* orthorhombic ordered Mg0.5Zn0.5O (space group Pmn2_1): PBE+D3(BJ) (remark: doubtful) orientationally averaged effective hole mass (harmonic average) 0.883 mₑ
* rhombohedral antimony triiodide: LDA calculated band gap 1.96 eV [observed: band gap = 2.3 eV]
* orthorhombic ordered Sn0.5Si0.5O2 (space group Cmmm), biaxially strained by -1.5% in the (010) plane: PBEsol distance from Sn to its farthest first-shell neighbor 2.084 Å, strain perpendicular to the (010) plane 0.356 %
* LaNi2 (space group P6/mmm), on the lattice of LaAg2: LDA near-Fermi-level density of states (DOS, window half-width ≈ 0.2 eV) 1.470 states/eV per atom, average v_F 1.621 10⁵ m/s, maximum spin magnetic moment on a single atom 0.000 Bohr magnetons
* GaAl4Sb5 (space group Imm2), +1.5% biaxial strain in the (100) plane, other dimensions held: HSE06@PBE (remark: doubtful: the k-mesh, or the interpolation on it, may be too coarse) calculated direct gap E_g,dir 1.533 eV [observed: Al0.8Ga0.2Sb (alloy, F-43m): band gap = 1.49 eV (300 K, cast ingot, p-type 8.6e17 to 2.8e18 cm-3, optical)]
* perovskite cadmium metastannate: PBE+D3 (remark: doubtful: it includes the strain energy of another functional's geometry) total energy with respect to the R32 structure -11.33 meV/atom
* trigonal ordered Ga0.5In0.5Sb (space group P3m1), biaxially strained by +1% in the (0001) plane: PBE calculated band gap 0.00 eV [observed: unstrained Ga0.5In0.5Sb (alloy, F-43m): band gap = 0.43 eV]
* SrYbMg4Bi4 (space group C2/m): SevenNet-0 (machine-learned potential) bulk modulus B_0 29 GPa
* rutile germanium oxide (space group P4_2/mnm): revPBE mean atomic volume 10.2 Å³/atom [observed: volume = 9.26 Å³/atom (diffraction)]
* orthorhombic Ru2IrNi (space group Pmm2), +0.5% [100] uniaxial strain: PBE calculated band gap 0.00 eV
* tetragonal NaSr2SiI (space group P4mm), +1% [001] uniaxial strain: r2SCAN (remark: without LO-TO splitting) highest-frequency Γ mode without LO–TO splitting 264 cm-1
* NaCl-type silver monofluoride: LDA (remark: doubtful) near-Fermi-level density of states (DOS, window half-width ≈ 0.2 eV) 0.270 states/eV per atom
* monoclinic Hf5P5O2 (space group C2/m): r2SCAN calculated band gap 0.00 eV
* monoclinic Mg2Zn3CdO6 (space group Cm), +3% [010] uniaxial strain: PBEsol calculated band gap 1.19 eV
* monoclinic Ga3Al2As2Sb3 (space group Cm): PBE0@PBE calculated band gap 1.62 eV
* monoclinic FeCo2Ni3 (space group C2/m), P = 20 GPa: PBEsol DOS(E_F) 1.049 states/eV per atom, spin polarization near E_F -66.46 %, maximum spin magnetic moment on a single atom 2.507 Bohr magnetons
* Ru2Cl5Br (space group Amm2), +3% biaxial strain in the (001) plane: PBE+D3(BJ) (remark: doubtful) total energy per atom referenced to zero strain 8.084 meV/atom
* MnCo2Ge (space group Fm-3m): r2SCAN near-Fermi-level density of states (DOS, window half-width ≈ 0.2 eV) 0.302 states/eV per atom, average v_F 5.626 10⁵ m/s, spin polarization near E_F 83.02 %, maximum spin magnetic moment on a single atom 3.226 Bohr magnetons [observed: ordered moment = 3.6 μB (L21, for Mn)]
* cubic dititanium carbide: LDA E_form -0.72 eV per atom
* NbW2RuO8 (space group Cmmm): r2SCAN (remark: doubtful: it includes the strain energy of another functional's geometry) E_form -2.09 eV per atom
* tetragonal Ba2ZrPbO6 (space group P4/mmm), +1.5% [001] uniaxial strain: PW91 mean atomic volume 16.1 Å³/atom
* Pt5PdGe2Si (space group Amm2), at 6 GPa: r2SCAN+rVV10 near-Fermi-level density of states (DOS, window half-width ≈ 0.2 eV) 0.204 states/eV per atom
* trigonal ScGaS3 (space group P3m1), P = 1.5 GPa: PBE+D3(BJ) calculated direct gap E_g,dir 1.390 eV
* trigonal Ga5AlAs6 (space group P3m1): GFN1-xTB (tight binding) mean atomic volume 23.6 Å³/atom
* wurtzite mercuric telluride: LDA E_form -0.09 eV per atom [observed: HgTe (F-43m): formation enthalpy = -7.6 kcal/mol (298 K)]
* orthorhombic Sc2InGa2N5 (space group Immm): PBEsol electron effective mass m* 0.52 mₑ
* HfSn2Se6, two-dimensional structure, both in-plane lattice constants changed by -0.75%: PET-MAD-S 1.6 (machine-learned potential) total energy per atom referenced to zero strain 1.183 meV/atom, mean in-plane 2D stress (positive = tensile) -0.604 N/m
* orthorhombic ordered ScGe0.5Si0.5 (space group Amm2), biaxially strained by -0.5% in the (001) plane: PBEsol mean atomic volume 18.0 Å³/atom
* Tl12NFBr8 (space group P4/m), +3% shear strain between [001] and [100]: r2SCAN calculated band gap 1.27 eV
* tetragonal Hf2Rh (space group I4/mcm): AM05 near-Fermi-level density of states (DOS, window half-width ≈ 0.2 eV) 1.195 states/eV per atom
* NbWMo2 (space group Cmm2), -3% uniaxial strain along [100]: PET-OMat-S (machine-learned potential) total energy per atom referenced to zero strain 15.88 meV/atom, σ_uniaxial (tensile > 0) -10.46 GPa
* PtNi3Ge2Si2 (space group Pm), -4.5% uniaxial strain along [001]: PBE unit-cell edge length a 5.390 Å, cell parameter along the b axis 3.571 Å, c 5.655 Å, crystallographic density D_x 8.734 g/cm^3, average nearest-neighbor distance 2.350 Å, distance from nickel to the closest atom in its first coordination shell 2.319 Å